Computed values

Compound	Symmetry	System	Theory	Remark	Result	expt.
YMn₂NbO₆	P2₁/c, monoclinic	-	PBE+U	-	unit cell dimension a 5.485 angstrom; length of lattice vector b 5.645 angstrom; unit-cell parameter c 9.730 angstrom; angle between the a and c axes of the conventional cell 124.0 deg	-
NiPd	R-3m	-	DFT-PBEsol	-	magnetization M 0.5 Bohr magnetons per atom	-
BaS	P6₃/mmc, hexagonal	+2.4% uniaxial strain along [1-100], other dimensions held	PBE+D3	-	lowest optical phonon frequency at Γ (imaginary shown as negative) 44.67 cm⁻¹	-
gamma-GeTe	Pnma, orthorhombic	-	DFT (LDA)	doubtful	volume per atom 26 Å3/atom	GeTe (Fm-3m): volume 27.16 Å³/atom (diffraction)
NaLaRu2O6	P4/mmm	-	DFT-PBE	-	formation energy -1.7 eV atom⁻¹	-
Mo6C5	C2/m	-	DFT-PBEsol	-	formation energy 0.0 eV atom⁻¹	-
SrPbZr₂O₆	Pmm2, orthorhombic	at 2.5 GPa	SCAN	doubtful	harmonic average of the effective mass of holes over crystal directions 1.855 m0	-
Pb3VPO8	R3m	-	DFT-r2SCAN	doubtful: it includes the strain energy of another functional's geometry	formation energy -2.1 eV atom⁻¹	-
In8PAs7	I-42m	+1.5% biaxial strain in the (110) plane, other dimensions held	DFT-PBEsol	-	strain energy 4.660 meV per atom; average in-plane normal stress (+ tensile, − compressive) 1.883 GPa	-
wurtzite MgS	P63mc	-	DFT-HSE06	-	computed band gap 4.5 eV	-
Ba2ZrSnO6	Fm-3m	-	MACE-MPA-0+D3(BJ) (machine-learned potential)	-	volume per atom 15 Å3/atom	-
Ga₄PAs₂Sb	Amm2, orthorhombic	-	GFN1-xTB (tight binding)	-	Hill shear modulus 28.83 GPa; Hill Young's modulus E_H 74.37 GPa; ν_VRH 0.290; theoretical Vickers hardness (H_v, empirical model) 4.354 GPa; longitudinal sound speed in the polycrystalline material 4.474 km s⁻¹; transverse sound velocity v_t of the polycrystalline aggregate 2.434 km s⁻¹	-
Li₃Ag	Fm3̄m, cubic	-	PW91	-	lowest optical phonon frequency at Γ (imaginary shown as negative) 159.1 cm⁻¹	-
Pt₅Rh₃	I4/mmm, tetragonal	+0.5% biaxial strain in the (001) plane	DFT-r2SCAN	-	computed band gap 0.0 eV	-
ordered Zr₀.₅Hf₀.₅Si	Pm, monoclinic	on the lattice of ZrTiSi2	rSCAN	-	average DOS within approximately ±0.4 eV of the Fermi level 0.240 states/eV per atom	-
NiSe₂	Pa3̄, cubic	+3% biaxial strain in the (111) plane	DFT-PBEsol	-	volume per atom 17 Å3/atom	unstrained NiSe2 (Pa-3): volume 17.67 Å³/atom (diffraction)